DFT results

DFT (r2SCAN) predicts that orthorhombic MgCuP (space group Pnma) has an average linear thermal expansivity at T = 300 K of 17.7 ×10⁻⁶ K⁻¹, a mean linear CTE at 300 K (full QHA) of 19.6 ×10⁻⁶ K⁻¹, a Gruneisen constant at 300 K of 2.03, a thermal pressure coefficient γV at 300 K of 5.2 MPa/K, a zero-point volume expansion of 0.79 % of volume and an average atomic volume at 300 K of 14.94 A^3/atom.
DFT (r2SCAN) predicts that triclinic magnesium pyrosulfate (space group P-1) has an average linear thermal expansivity at T = 300 K of 8.8 ×10⁻⁶ K⁻¹, an average linear CTE (300–1000 K) of 10.7 ×10⁻⁶ K⁻¹, a mean linear CTE at 300 K (full QHA) of 8.9 ×10⁻⁶ K⁻¹, a Gruneisen constant at 300 K of 0.50, a thermal pressure coefficient γV at 300 K of 0.96 MPa/K and a zero-point volume expansion of 1.07 % of volume.
When Ba3W2O9 (R-3c) is measured, the volume is 14.80 Å³/atom (diffraction). DFT (r2SCAN) gives rhombohedral Ba3W2O9 (space group R-3c) an average linear thermal expansivity at T = 300 K of 18.7 ×10⁻⁶ K⁻¹, a Gruneisen constant at 300 K of 1.86, a thermal pressure coefficient γV at 300 K of 4.1 MPa/K, a zero-point volume expansion of 0.68 % of volume, an average atomic volume at 300 K of 15.18 A^3/atom and a density at 300 K of 7.22 g/cm^3.
DFT (r2SCAN) gives hexagonal niobium digermanide (space group P6222) an average linear thermal expansivity at T = 300 K of 9.8 ×10⁻⁶ K⁻¹, an average linear CTE (300–1000 K) of 10.2 ×10⁻⁶ K⁻¹, a mean linear CTE at 300 K (full QHA) of 10.3 ×10⁻⁶ K⁻¹, a Gruneisen constant at 300 K of 1.82, a thermal pressure coefficient γV at 300 K of 4.4 MPa/K and a zero-point volume expansion of 0.40 % of volume.
DFT (r2SCAN) gives triclinic Y2SiO4(CO3) (space group P-1) an average linear thermal expansivity at T = 300 K of 6.8 ×10⁻⁶ K⁻¹, an average linear CTE (300–1000 K) of 8.1 ×10⁻⁶ K⁻¹, a mean linear CTE at 300 K (full QHA) of 7.0 ×10⁻⁶ K⁻¹, a Gruneisen constant at 300 K of 1.16, a thermal pressure coefficient γV at 300 K of 2.8 MPa/K and a zero-point volume expansion of 0.74 % of volume.
DFT (r2SCAN) gives monoclinic Ag3BiCd2O6 (space group C2/m) an average linear thermal expansivity at T = 300 K of 6.9 ×10⁻⁶ K⁻¹, an average linear CTE (300–1000 K) of 8.2 ×10⁻⁶ K⁻¹, a mean linear CTE at 300 K (full QHA) of 7.1 ×10⁻⁶ K⁻¹, a Gruneisen constant at 300 K of 0.88, a thermal pressure coefficient γV at 300 K of 2.0 MPa/K and a zero-point volume expansion of 0.63 % of volume.
DFT (r2SCAN) predicts that AgCd2AlS4 (space group I-42m) has an average linear thermal expansivity at T = 300 K of 5.3 ×10⁻⁶ K⁻¹, an average linear CTE (300–1000 K) of 6.1 ×10⁻⁶ K⁻¹, a mean linear CTE at 300 K (full QHA) of 5.5 ×10⁻⁶ K⁻¹, a Gruneisen constant at 300 K of 0.63, a thermal pressure coefficient γV at 300 K of 1.0 MPa/K and a zero-point volume expansion of 0.47 % of volume.
Measurements on LaVO4 (P21/c) find a linear thermal expansion coefficient of 9.74 10⁻⁶/K (303 to 1173 K, high-temperature powder XRD). DFT (r2SCAN) predicts that monoclinic lanthanum vanadate (space group P21/c) has an average linear thermal expansivity at T = 300 K of 8.2 ×10⁻⁶ K⁻¹, an average linear CTE (300–1000 K) of 9.2 ×10⁻⁶ K⁻¹, a mean linear CTE at 300 K (full QHA) of 8.5 ×10⁻⁶ K⁻¹, a Gruneisen constant at 300 K of 1.12, a thermal pressure coefficient γV at 300 K of 2.5 MPa/K and a zero-point volume expansion of 0.58 % of volume.
DFT (r2SCAN) gives rhombohedral tellurium trioxide (space group R-3c) an average linear thermal expansivity at T = 300 K of 7.7 ×10⁻⁶ K⁻¹, an average linear CTE (300–1000 K) of 9.6 ×10⁻⁶ K⁻¹, a mean linear CTE at 300 K (full QHA) of 7.8 ×10⁻⁶ K⁻¹, a Gruneisen constant at 300 K of 0.91, a thermal pressure coefficient γV at 300 K of 2.3 MPa/K and a zero-point volume expansion of 0.97 % of volume.
Experimentally, Y2SiO5 (C2/c) has a linear thermal expansion coefficient of 8 10⁻⁶/K (approximate value). DFT (r2SCAN) gives Y2SiO5 (space group P21/c) an average linear thermal expansivity at T = 300 K of 6.7 ×10⁻⁶ K⁻¹, an average linear CTE (300–1000 K) of 7.9 ×10⁻⁶ K⁻¹, a mean linear CTE at 300 K (full QHA) of 6.9 ×10⁻⁶ K⁻¹, a Gruneisen constant at 300 K of 1.23, a thermal pressure coefficient γV at 300 K of 2.9 MPa/K and a zero-point volume expansion of 0.66 % of volume.
Experimentally, BaSi2O5 (Pnma) has a linear thermal expansion coefficient of 14.1 10⁻⁶/K. DFT (r2SCAN) predicts that orthorhombic barium disilicate has an average linear thermal expansivity at T = 300 K of 12.0 ×10⁻⁶ K⁻¹, an average linear CTE (300–1000 K) of 13.2 ×10⁻⁶ K⁻¹, a mean linear CTE at 300 K (full QHA) of 12.8 ×10⁻⁶ K⁻¹, a Gruneisen constant at 300 K of 1.11, a thermal pressure coefficient γV at 300 K of 2.0 MPa/K and a zero-point volume expansion of 0.75 % of volume.
DFT (r2SCAN) gives stannite Cu2CdSnS4 (space group I-42m) an average linear thermal expansivity at T = 300 K of 9.5 ×10⁻⁶ K⁻¹, an average linear CTE (300–1000 K) of 10.4 ×10⁻⁶ K⁻¹, a mean linear CTE at 300 K (full QHA) of 10.0 ×10⁻⁶ K⁻¹, a Gruneisen constant at 300 K of 1.12, a thermal pressure coefficient γV at 300 K of 2.0 MPa/K and a zero-point volume expansion of 0.56 % of volume.